Q: What does DFT (r2SCAN) give for orthorhombic molybdenum nickel boride?
A: The resistivity at 300 K with current parallel to a is 25 μΩ cm, the electrical resistivity along the b axis at 300 K is 22 μΩ cm and the c-axis resistivity at 300 K is 25 μΩ cm.
In the lab, Mo2NiB2 (Immm) shows a resistivity of 41.5 μΩ cm.

Q: What does DFT (r2SCAN) give for BaCu3O4 in Cmmm (600 K)?
A: The Λ_median of heat-carrying phonons is 3.6 nm, the median phonon group velocity (heat-carrying modes) is 2.8 km/s and the median τ_ph (heat carriers) is 1.5 ps.

Task: estimate the DFT (r2SCAN) result for Ba2LaSbO6 in C2/m.
Answer: frequency of the highest phonon mode 721 1/cm, average phonon frequency 276 1/cm, equivalent Debye temperature for the first phonon frequency moment 530 K, width of the widest forbidden frequency range between phonon bands 77 1/cm, zero-point energy (ZPE) 51.4 meV/atom and constant-volume specific heat (Cv, 298 K) 0.329 J g⁻¹ K⁻¹

Task: estimate the PBEsol + SOC result for Mg4AuIn2 in I4/mmm.
Answer: ω_p 6.6 eV, Fermi-surface rms of the electron group velocity 1.06 ×10⁶ m/s, total DOS at the Fermi level (both spins) 0.33 per eV per atom, λ 0.35, transport EPC parameter 0.33 and energy below which phonons contribute 50% of the transport coupling constant λ_tr 10 meV

Q: What does DFT (r2SCAN) give for sodalite-type Cd4Al6O12S?
A: The first-neighbor distance r(Al–O) is 1.75 Å, the first-neighbor distance r(Cd–O) is 2.20 Å and the first-neighbor distance r(Cd–S) is 2.54 Å.

Task: estimate the DFT (r2SCAN) result for LiBaZr2F11 in I4/m (300 K).
Answer: cubic-to-harmonic force ratio in percent at classical thermal displacements 16, % of heat-carrying phonon scattering from 4ph processes 7 and tunnelling contribution as a percentage of thermal conductivity 27

Task: estimate the HSE06 + SOC result for holes in Bi2O3 in P63mc.
Answer: thermopower at 900 K for a doping level of 1e+18 cm⁻³ 741 uV/K, thermopower at 900 K for a doping level of 1e+19 cm⁻³ 542 uV/K, thermopower at 900 K for a doping level of 1e+20 cm⁻³ 344 uV/K and thermopower at 900 K for a doping level of 1e+21 cm⁻³ 143 uV/K

Q: What does r2SCAN+U and HSE06 give for vanadium fluorophosphate in P-1?
A: The electronic contribution to the dielectric constant is 3.69, the phonon contribution to the static permittivity is 10.7, the refractive index is 1.92, the n_max − n_min is 0.241, the reflectance in the transparent region below the gap is 0.100 and the electronic dipole polarizability is 9.40 Å³ per formula unit.

Task: estimate the r2SCAN+U result for SrV(AsO4)2 in C2/m (remark: has imaginary modes).
Answer: lowest phonon frequency ω_min (imaginary shown as negative) -54 1/cm, frequency of the highest phonon mode 941 1/cm and highest LO phonon frequency at Γ 930 1/cm

Q: What does DFT (r2SCAN) give for CuSnF6 in P-1 (300 K)?
A: The Λ_median of heat-carrying phonons is 12 nm, the median phonon group velocity (heat-carrying modes) is 2.4 km/s and the median τ_ph (heat carriers) is 4.4 ps.

Q: What does r2SCAN+rVV10 give for ilmenite TiSnO3 (remark: without LO-TO splitting)?
A: The top zone-centre optical mode is 708 1/cm.
When it is measured, the highest zone-centre phonon is 706 cm⁻¹ (powder, 300 K, Raman).

Task: estimate the DFT (r2SCAN) result for Sr2CaWN4 in Pmn21 (remark: signs depend on the cell's orientation).
Answer: SHG coefficient d33 -7.65 pm/V, SHG coefficient d31 4.94 pm/V and SHG coefficient d32 4.57 pm/V

Q: What does DFT (r2SCAN) give for cristobalite-type BAsO4 in I-4?
A: The phonon free energy F_ph(50 K) is 104 meV/atom, the phonon free energy F_ph(100 K) is 103 meV/atom, the phonon free energy F_ph(200 K) is 97 meV/atom, the phonon free energy F_ph(298 K) is 87 meV/atom, the phonon free energy F_ph(600 K) is 26 meV/atom and the phonon free energy F_ph(1000 K) is -105 meV/atom.

Task: estimate the r2SCAN + SOC result for mobile holes (h⁺) in SbS2 in C2/m (remark: The undoped crystal's own electrons and holes change the coefficient by 10 μV/K or more up to 10¹⁹ per cm³ at 900 K, and the second set's often at heavier doping and lower temperature too. Those values hang on the gap, and on giving electrons and holes the same relaxation time. r2SCAN usually makes a gap too narrow. HSE06 gives these bands a gap of 1.34 eV).
Answer: thermopower at 600 K for a doping level of 1e+18 cm⁻³ 722 uV/K, thermopower at 600 K for a doping level of 1e+19 cm⁻³ 525 uV/K, thermopower at 600 K for a doping level of 1e+20 cm⁻³ 332 uV/K and thermopower at 600 K for a doping level of 1e+21 cm⁻³ 154 uV/K

Task: estimate the r2SCAN+rVV10 result for Sr3Ca3TiS8 in R-3m.
Answer: constant-volume specific heat (Cv, 298 K) 0.503 J g⁻¹ K⁻¹

Q: What does DFT (r2SCAN) give for alpha-silicon nitride?
A: The average linear coefficient of thermal expansion (CTE) at 100 K is 0.0 ppm/K, the average linear coefficient of thermal expansion (CTE) at 200 K is 0.4 ppm/K, the average linear coefficient of thermal expansion (CTE) at 300 K is 1.2 ppm/K, the average linear coefficient of thermal expansion (CTE) at 400 K is 1.9 ppm/K, the average linear coefficient of thermal expansion (CTE) at 500 K is 2.4 ppm/K and the average linear coefficient of thermal expansion (CTE) at 700 K is 3.0 ppm/K.
When it is measured, the linear thermal expansion coefficient is 3 10⁻⁶/K (α, mean).